Simulation summary

Crystal & Space group & Theory & Remark & Volume per atom [Å^3/atom] & experimental value \\
\hline
Pb₂KC₂O₆F & P6₃/mmc & r²SCAN+D3(BJ) & - & 13.9 & volume 14.12 Å³/atom (296 K, diffraction) \\
SnGe2ZnO4 & Pm & LDA & - & 15.0 & - \\
Na2Li2V4Se5S3 & Cm & PBEsol & - & 16.5 & - \\
Mg4PtPdGe2 & P-6m2 & PBEsol & - & 17.6 & - \\
AlZnAg₂Te₄ & C2 & PBEsol & - & 29.4 & - \\
Co₂YSi₂ & I4/mmm & PET-OMat-S (machine-learned potential) & - & 14.6 & - \\
Ru3Pt5 & P4/mmm & PBEsol & - & 14.4 & - \\
Cr2As & P4/nmm & PBEsol & doubtful & 12.7 & volume 13.64 Å³/atom (diffraction) \\